First-principles data

According to vdW-DF-C09, Pb₃Se₂SnTe₂(100) (space group C2/m) (film 7.2 angstroms in thickness) has an ionization potential of 3.96 eV.

At the DFT (PBEsol) level, a (0001)-oriented surface of quartz (O₂Si) (space group P3₂21) (film 7.3 angstroms in thickness) shows an ionization potential of 8.50 eV. Experimentally, O2Si (amorphous) has an ionisation energy of 9.4 eV.

At the HSE06@PBE level, AlAsGa₂Sb₂(100) (space group Imm2) (film 6.4 angstroms in thickness) shows an ionization potential of 5.01 eV.

At the HSE06@PBE level, a thin (112̄0)-oriented layer of CdS₄Zn₃ (about 8 Å thick, orientation given in the ordered crystal's axes, with tellurium in place of the outermost sulfur) shows an ionization potential of 6.67 eV.

According to PBE+D3(BJ), MgN₂Sn(112̄0) (space group R3m) (film 3.4 angstroms in thickness) has an ionization potential of 5.35 eV.

At the DFT (LDA) level, an ultrathin sheet of 4H-S₂Sn (space group P6₃mc) (1-layer-thick film) shows an ionization potential of 6.92 eV. Experimentally, S2Sn (P-3m1) has an ionisation energy of 6.44 eV (single crystal, 300 K, slight surface contamination, possible band bending, XPS).

At the PBE+U level, rutile O₂Ti(001) (film 7.4 angstroms in thickness) shows an ionization potential of 5.61 eV. Experiment gives the (001) surface of O2Ti (P42/mnm) an ionisation energy of 7.36 eV (single crystal, (001) face, photoelectron spectroscopy).

At the HSE06@PBE level, the (100) surface of HfZrO4 (space group Pmmn) (3.5 Å film) shows an ionization potential of 7.15 eV.

At the DFT (LDA) level, an ultrathin sheet of BiSb₃Se₄Te₂ (space group Pm) (2 monolayers) (remark: doubtful) shows an ionization potential of 5.31 eV.

At the DFT (LDA) level, AlO₃Y(112̄0) (space group R3̄c) (film 10.5 angstroms in thickness) shows an ionization potential of 6.91 eV.

According to DFT (r2SCAN), an ultrathin sheet of AlInSe₂ (remark: doubtful) has an ionization potential of 6.48 eV.

According to rSCAN, the (110) surface of BN (space group F-43m) (10.2 Å film) has an ionization potential of 6.95 eV.

According to PBEsol+U+D3, the (110) surface of AgCu3O2 (space group Cmce) (4.4 Å film) (remark: doubtful: the cells may differ in a second way, such as a distortion that only some of them made, so their differences needn't come from the stated change) has an ionization potential of 5.49 eV.

At the DFT (PBE) level, Cd substituting for Al in a sheet of MgAl2H8 (1 in 8) (remark: doubtful) shows an ionization potential of 7.27 eV.

According to HSE06@PBE, SSeZn₂(112̄0) (space group P3m1) (film 3.9 angstroms in thickness) has an ionization potential of 6.91 eV.

According to RPBE, GaInN₂(100) (space group Pmn2₁) (film 5.0 angstroms in thickness) has an ionization potential of 4.98 eV.

At the revPBE+D3(BJ) level, HgKSb(112̄0) (space group P6₃/mmc) (film 7.2 angstroms in thickness) shows an ionization potential of 3.73 eV.

At the rSCAN level, GeN₂Zn(112̄0) (space group R3m) (film 9.7 angstroms in thickness) shows an ionization potential of 5.61 eV.

At the DFT (r2SCAN) level, chalcopyrite CuSe₂Tl(110) (film 8.3 angstroms in thickness) shows an ionization potential of 5.04 eV.

According to PBE+D3, chalcopyrite AsGa₂P(110) (film 9.8 angstroms in thickness) has an ionization potential of 5.12 eV.

According to DFT (LDA), Ge₃Si(101̄0) (space group P6₃mc) (6.9-Å-thick slab passivated with hydrogen) has an ionization potential of 4.62 eV.

At the hybrid DFT (HSE06) level, an ultrathin sheet of BiSbSe₃ (space group R3m) (2 monolayers) (remark: doubtful) shows an ionization potential of 5.58 eV.

At the DFT (PBE) level, θ-Al₂O₃(110) (space group C2/m) (film 11.4 angstroms in thickness) shows an ionization potential of 6.44 eV.

According to PBE0@PBE, a thin (010)-oriented layer of CaF₂ (~8 Å thick, outermost F replaced by Br) has an ionization potential of 7.19 eV.

At the DFT (PBE) level, the (001) surface of clinopyroxene MgGeO3 (space group C2/c) (7.7 Å film) shows an ionization potential of 6.43 eV.

According to r2SCAN+D3(BJ)-ATM, a sheet of β-GaS (space group P63/mmc) (2 layers) has an ionization potential of 6.17 eV. Measurements on GaS (P63/mmc) find an ionisation energy of 6.5 eV (ultraviolet photoemission in ultrahigh vacuum).

At the HSEsol level, an ultrathin sheet of Cl₂Co (space group P3̄m1) (1-layer-thick film) shows an ionization potential of 7.97 eV.

According to DFT (PBEsol), a (0001)-oriented surface of lonsdaleite (C) (18.7-Å-thick slab passivated with hydrogen) has an ionization potential of 3.06 eV.

According to hybrid DFT (HSE06), chalcostibite CuS₂Sb(100) (film 9.0 angstroms in thickness) has an ionization potential of 5.63 eV. In the lab, CuS2Sb (Pnma) shows an ionisation energy of 4.98 eV (XPS).

At the hybrid DFT (HSE06) level, CdHgSTe(112̄0) (space group R3m) (film 8.7 angstroms in thickness) shows an ionization potential of 5.87 eV.

At the DFT (LDA) level, an ultrathin sheet of CdI2-type HfS₂ (1-layer-thick film) shows an ionization potential of 6.49 eV.

At the DFT (PBE) level, Cd₃S₅Zn₂(010) (space group Cm) (film 8.1 angstroms in thickness) shows an ionization potential of 6.03 eV.